First-principles data

| Compound | Symmetry | System | experimental value | Theory | Remark | Result |
|---|---|---|---|---|---|---|
| YGaO2S | P4mm | - | - | optB88-vdW | - | volume per atom 16 A^3/atom |
| AgCu3 | Pmmm | - | - | DFT (LDA) | - | volume per atom 12 A^3/atom |
| K4SeSO6 | P3m1 | -3% isotropic strain within the (0001) plane | - | DFT (PBEsol) | without LO-TO splitting | highest-frequency Γ mode without LO–TO splitting 952 cm-1 |
| ordered Mg0.5Cd0.5S0.5Se0.5 | P3m1 | +1% isotropic strain within the (0001) plane | - | AM05 | - | strain-induced change in total energy 1.330 meV atom⁻¹; average in-plane stress (σxx + σyy)/2 (tensile > 0) 0.837 GPa |
| W3TiN4 | Pm | - | - | hybrid DFT (HSE06) | doubtful: it includes the strain energy of another functional's geometry | ΔEf -0.4 eV per atom |
| B3N2P | I-4m2 | - | - | DFT (PBEsol) | - | elastic modulus C33 567.9 GPa; elastic modulus C44 293.6 GPa; Hill-averaged Poisson ratio 0.148; hardness (Vickers, empirical estimate) 38.23 GPa; speed of sound (longitudinal, polycrystalline) 13.56 km s⁻¹; S-wave velocity of the polycrystalline material 8.720 km s⁻¹ |
| Fe5In | P-3m1 | - | - | DFT (r2SCAN) | - | calculated energy gap 0.0 eV |
| MgSiO3 (magnesium metasilicate) | R32 | under 4 GPa | MgSiO3 (R-3) at ambient pressure: highest zone-centre phonon 802 cm⁻¹ (powder, 293 K, Raman spectroscopy) | DFT (r2SCAN) | without LO-TO splitting | highest-frequency Γ mode without LO–TO splitting 855 cm-1 |
| La3ZnN | P4/mmm | - | - | DFT (r2SCAN) | - | volume per atom 25 A^3/atom |
| Ga2AlP2N | Cm | - | - | DFT (LDA) | - | bulk modulus B0 115 GPa |
| Zn7S5Te2 | R3m | - | - | DFT (r2SCAN) | without LO-TO splitting | highest-frequency Γ mode without LO–TO splitting 335 cm-1 |
| Ti2NbCo6Ga3 | Immm | - | - | DFT (r2SCAN) | - | density 8.353 g/cm³; mean distance to the closest neighbouring atom 2.515 Å; a-axis length 4.128 Å; lattice constant b 5.843 Å; unit-cell parameter c 12.39 Å; mean Ti–neighbor distance (8 nearest neighbors) 2.524 Å |
| ordered KMg0.5Cd0.5Sb | P-4m2 | - | - | DFT (r2SCAN) | doubtful | hole effective mass mh* harmonically averaged over directions 0.294 m0 |
| ordered Rb0.5Li0.5GaS2 | I-4 | - | - | PET-OMAD-S (machine-learned potential) | - | lowest zone-centre optic mode frequency (negative when imaginary) 61.59 cm-1 |
| WMoRuPt | Pmmm | - | - | DFT (PBEsol) | - | ΔEf -0.2 eV per atom |
| CuPN2 | I-42d | - | - | DFT (r2SCAN) | - | calculated energy gap 2.2 eV |
| VPt | P4/mmm | - | a = 2.694, c = 3.88 Å (diffraction) | DFT (r2SCAN) | - | a-axis length 2.685 Å; unit-cell parameter c 3.884 Å; density 14.59 g/cm³; mean distance to the closest neighbouring atom 2.685 Å; mean V–neighbor distance (12 nearest neighbors) 2.705 Å |
| Nb5Cr | Cmmm | - | - | r2SCAN+rVV10 | - | electronic density of states near the Fermi level (within about 0.2 eV) 1.205 states/eV per atom |
| La2BCl | R-3m | - | - | HSE03+SOC | - | volume per atom 26 A^3/atom |
| ordered SnS0.2Se0.4Te0.4 | R3m | - | - | DFT (r2SCAN) | doubtful: this method may have relaxed the cell to another structure than the given one | calculated energy gap 0.3 eV |
| Cd6Se3TeS2 | P31m | - | - | Stillinger-Weber (force field) | - | G_Hill 31.79 GPa; Young's modulus (Voigt–Reuss–Hill average) 79.69 GPa; Γ-point frequency of the computational cell's topmost phonon branch 356.4 cm-1; excess enthalpy over a mechanical mixture of P3m1 Cd2SeTe and P3m1 Cd2SeS -1.950 meV atom⁻¹; Hill-averaged Poisson ratio 0.254; speed of sound (longitudinal, polycrystalline) 4.175 km s⁻¹ |
| cinnabar-type mercury selenide | - | +1.5% isotropic strain within the (11-20) plane | unstrained HgSe (F-43m): volume 28.15 Å³/atom (diffraction) | r2SCAN+D3(BJ)-ATM | - | volume per atom 27 A^3/atom |
| ZnSiP2 (zinc silicon phosphide) | P-4m2 | - | ZnSiP2 (I-42d): formation enthalpy -123.9 kJ/mol | DFT (r2SCAN) | - | ΔEf -0.4 eV per atom |
| Cd2Hg2ZnTe5 | R3m | - | - | PET-OMat-S (machine-learned potential) | - | volume per atom 35 A^3/atom |